DFT results

HSE06 run on CuScOS(11-20) surface (space group R-3m), 7.2 Å thick finished: calculated bandgap energy = 2.2 eV
HSE06 run on KBaSb (space group F-43m), (110) surface, 8.6 Å film finished: calculated bandgap energy = 1.1 eV
HSE12s run on Sn2Al3CoLa3 (space group P-62m) finished: calculated bandgap energy = 0.0 eV
optB88-vdW run on ordered InP0.6As0.4(100) surface (space group C2), 14.1 Å thick finished: calculated bandgap energy = 0.8 eV; vs measured: InP0.6As0.4 (alloy, F-43m): band gap = 0.93 eV (film, 4 K, photoluminescence)
r²SCAN run on RbNaTlBi, (11-20) film, about 11 Å thick (on the ordered crystal's own axes), with K for the outermost Na finished: calculated bandgap energy = 0.8 eV
GW (G0W0@HSE06) run on ordered Sn0.5Ge0.5N (space group Ima2) finished: calculated bandgap energy = 1.5 eV
r²SCAN run on RhIr2Fe(100) surface (space group I4/mmm), 5.7 Å thick finished: calculated bandgap energy = 0.0 eV
HSEsol run on CaLa2ThN4 (space group I4/mmm), (100) surface, 10.2 Å film finished: calculated bandgap energy = 1.9 eV
LDA run on ordered Ta0.75Nb0.25C (space group Pm-3m) finished: calculated bandgap energy = 0.0 eV
r²SCAN run on Cu2Ag3Co(11-20) surface (space group P3m1), 4.1 Å thick finished: calculated bandgap energy = 0.0 eV
HISS run on CuPSe (space group Pnma), (001) surface, 10.7 Å film finished: calculated bandgap energy = 0.0 eV
r2SCAN+SOC run on monoclinic Pt3Si(110) surface, 13.6 Å thick finished: calculated bandgap energy = 0.0 eV
HSE06 run on SnSi6C(010) surface (space group Cm), 5.5 Å thick finished: calculated bandgap energy = 0.4 eV
HSE06 run on BaMgInGa3 (space group P3m1) finished: calculated bandgap energy = 0.0 eV
HISS run on Y4N2S2Se (space group C2/m) finished: calculated bandgap energy = 2.7 eV
DD-r2SCANH run on AlAuZr (space group F-43m) finished: calculated bandgap energy = 0.9 eV